According to GGA-PBE, the TiCoSi(001) surface (Pnma, No. 62) (10.4-Å-thick slab) has a DOS near E_F (about ±0.2 eV) of 1.091 states/eV per atom.
According to LDA, the fluorite-type cobalt disilicide(110) surface (7.5-Å-thick slab) has a WF of 5.16 eV. When CoSi2 (Fm-3m) is measured, the work function is 4.62 eV (polycrystal).
According to GGA-PBE, the Mg_Al defect (site 1 of 2) in GaAl5N6 (P31m, No. 157) (on 1 of 15 sublattice sites) has a unit cell dimension a of 5.460 Å, a c lattice constant of 5.095 Å, a mean distance between the dopant and its 4 nearest neighbours of 2.048 Å and an atomic volume change ΔΩ/Ω_0 of 1.333 %.
According to GGA-PBE, In3Al5GaN9 (Cm, No. 8) (dopants close together) has a d_min(Ga–Ga) of 3.158 Å.
According to GGA-PBE, NiCuAl2 (P4/mmm) has a DOS near E_F (about ±0.2 eV) of 0.232 states/eV per atom, a Hill shear modulus of 61.05 GPa, a Hill-averaged Young's modulus of 159.5 GPa, a single-crystal elastic constant C11 of 175.5 GPa, a single-crystal elastic constant C12 of 119.9 GPa and a single-crystal elastic constant C13 of 119.1 GPa.
According to PET-OMat-S (machine-learned potential), palladium diarsenide (C2/c, No. 15) has an average volume per atom of 20.5 Å^3/atom. As measured, PdAs2 (Pa-3) has a volume of 17.87 Å³/atom (diffraction).
At the GGA-PBEsol level, the Vac_Mg⁰ defect (site 1 of 2) in magnesium monosulfide (P63mc, No. 186) (32-atom supercell) shows a net spin magnetization integrated over the cell of 2 μ_B and a largest atomic spin magnetic moment of 0.353 μ_B.
According to GGA-PBE, the (11-20) surface of FeCoNi (P3m1) (4.0 Å film) has a WF of 4.74 eV.
According to GGA-PBE, Ga2Al2As3Sb (R3m, No. 160) has a unit cell dimension a of 4.156 Å and a c lattice constant of 40.69 Å.
At the LDA level, the B_C defect (site 3 of 3) in ZrTa5C6 (P-3m1, No. 164) (doped with 16.7% boron) shows a DOS near E_F (about ±0.4 eV) of 0.305 states/eV per atom.
At the GGA-PBE level, Zr2Al (I4/mcm, No. 140) (-0.8% biaxial strain in the (001) plane) shows a DOS near E_F (about ±0.4 eV) of 1.054 states/eV per atom.
At the GGA-PBE level, the NbCo2SbS2(100) surface (Pmn21, No. 31) (7.2-Å-thick slab) (remark: doubtful: it includes the strain energy of another functional's geometry) shows a specific surface energy of -0.04 J/m^2.
According to GGA-PBEsol, a (111)-oriented slab of TiPt3 (approximately 9 Å thick) has a unit cell dimension a of 5.513 Å, an average nearest-neighbor distance ⟨d_NN⟩ of 2.626 Å and a thickness between the outermost atoms of 6.752 Å.
At the PBE0@PBE level, the α-potassium acid fluoride(100) surface (11.2-Å-thick slab) shows a CBM depth below vacuum of 0.70 eV.
At the GGA-PBEsol level, the ordered Ta0.5Nb0.5C(010) surface (R-3m, No. 166) (4.7-Å-thick slab) shows a specific surface energy of 3.64 J/m^2.
At the GGA-PBE level, a two-dimensional crystal of PdNb2Se6 shows an average nearest-neighbor distance ⟨d_NN⟩ of 2.548 Å, a thickness between the outermost atoms of 3.935 Å, a unit cell dimension a of 3.392 Å, a lattice constant b of 19.02 Å and a mean separation ⟨d⟩ between selenium and its 3 closest neighbors of 2.612 Å.
According to GGA-PBE, Pt3NiSiGe3 (Pm, No. 6) has a DOS near E_F (about ±0.4 eV) of 0.320 states/eV per atom.
At the GGA-PBE level, the Vac_Y⁰ defect in LaYAl2O6 (R32, No. 155) (pure-element reservoirs, 40-atom supercell) shows a defect formation energy of 11.63 eV.
At the r2SCAN+rVV10 level, niobium(IV) selenide (P63/mmc, No. 194) shows a DOS near E_F (about ±0.2 eV) of 0.885 states/eV per atom.
At the rev-vdW-DF2 level, a two-dimensional crystal of ScGe2SbSe5 (P3m1, No. 156) (1L) shows an average nearest-neighbor distance ⟨d_NN⟩ of 2.753 Å, a thickness between the outermost atoms of 13.11 Å and a unit cell dimension a of 3.958 Å.
At the PET-OMat-S (machine-learned potential) level, Fe3GaN (Pm-3m) shows an average volume per atom of 10.3 Å^3/atom.
At the PBE+D3(BJ) level, a two-dimensional crystal of ordered GaTe0.5Se0.5 (P-3m1, No. 164) (1L) shows an average nearest-neighbor distance ⟨d_NN⟩ of 2.519 Å, a thickness between the outermost atoms of 4.919 Å and a unit cell dimension a of 3.933 Å.
According to GGA-PBEsol, the C_N defect (site 2 of 6) in GaAl2N3 (P3m1, No. 156) (doped with 16.7% carbon) has a unit cell dimension a of 3.137 Å, a c lattice constant of 15.60 Å, a mean distance between the dopant and its 4 nearest neighbours of 2.007 Å and an atomic volume change ΔΩ/Ω_0 of 2.840 %.
At the LDA level, Sb2S3 (R-3m) shows an average volume per atom of 22.7 Å^3/atom. Measurements on Sb2S3 (Pnma) find a volume of 24.16 Å³/atom (diffraction).
At the LDA level, the Zn_Ga defect in Sc2InGaO6 (R3, No. 146) (on 1 of 4 sublattice sites) shows a net spin magnetization integrated over the cell of 1 μ_B and a largest atomic spin magnetic moment of 0.116 μ_B.
At the LDA+U level, a two-dimensional crystal of RuOCl2 (biaxially strained in-plane by -1%) shows a DOS near E_F (about ±0.4 eV) of 0.261 states/eV per atom.
At the vdW-DF-C09 level, the dicesium trisulfide(100) surface (Cmc21, No. 36) (15.7-Å-thick slab) (remark: doubtful: it includes the strain energy of another functional's geometry) shows a specific surface energy of 0.34 J/m^2.
At the r²SCAN level, the (100) surface of Au9HgSn2 (C2) (4.4 Å film) (remark: doubtful) shows a DOS near E_F (about ±0.2 eV) of 0.262 states/eV per atom.
According to HSE06@PBE, the Ge_Sn defect in ordered Sn0.2Si0.8C (P3m1, No. 156) (on 1 of 4 sublattice sites) has a calculated maximum bandgap in the neighbourhood of the Fermi energy of 1.957 eV and a calculated occupied-unoccupied gap of 1.957 eV.
According to MACE-MPA-0 (machine-learned potential), the O_N defect (site 1 of 6) in InGa5N6 (P3m1, No. 156) (on 1 of 18 sublattice sites) has a substitutional energy of -2.01 eV.
According to GGA-PBE, the (110) surface of B2 PtAl (Pm-3m) (10.9 Å film) has a specific surface energy of 0.98 J/m^2.
At the GGA-PBEsol level, Lu2TaAsO8 (Cm) shows an E_f of -2.73 eV per atom.